formula  symmetry  system  theory  remark  result  observed
SbO(PO4)  C2/c, No. 15  -  DFT (r2SCAN)  -  ΔEf -1.93 eV atom⁻¹  -
Sc2V2O7  C2/m, No. 12  (010) surface plane, on: cation  r2SCAN+U  -  energy change upon NH3 adsorption on a metal or metalloid ion -1.46 eV  -
cubic NiP2  Pa-3  -  DFT (r2SCAN)  -  shear modulus 119 GPa; tensile modulus 285 GPa  -
tetragonal TlSe  -  -  DFT (r2SCAN)  -  average volume per atom 29.4 Å³/atom  volume = 28.02 Å³/atom (diffraction)
CrNb3S6  P6322, No. 182  -  DFT (r2SCAN)  -  maximum magnetic moment on an individual atom 2.84 μB; saturation magnetic polarisation Js 0.20 T; unsigned degree of spin polarisation at EF 88 %; FM stabilisation energy against the most favourable competing order 17 meV per magnetic atom  saturation moment per atom = 0.27 μB (magnetometry)
natisite-type Li2TiSiO5  -  (001) surface plane  DFT (r2SCAN)  -  IP 5.48 eV  -
Sr7Nb6O21  R-3, No. 148  (0001) surface plane  DFT (r2SCAN)  -  WF 2.32 eV  -
NaZnAs  P4/nmm, No. 129  (001) surface plane  DFT (r2SCAN)  on (001), next to As  energy barrier for dissociating gaseous H2 on the surface (r²SCAN) 3.005 eV; final-state energy for H2 dissociation onto adjacent sites (r2SCAN) 1.78 eV; DFT-r2SCAN transition-state energy for bond cleavage in H2 3.01 eV  -
BaCu2GeS4  P3121, No. 152  (0001) surface plane  DFT (r2SCAN)  -  surface energy γ 0.57 J/m^2  -
Zr2GaO  P63/mmc, No. 194  -  DFT (r2SCAN)  -  average volume per atom 15.8 Å³/atom  -
MgHg2Cd2Te5  I-4m2, No. 119  (101) surface plane  r2SCAN+rVV10  -  surface energy γ 0.39 J/m^2  -
Nb6GaSn  Pm-3, No. 200  (100) surface plane  DFT (r2SCAN)  -  surface energy γ 2.06 J/m^2  -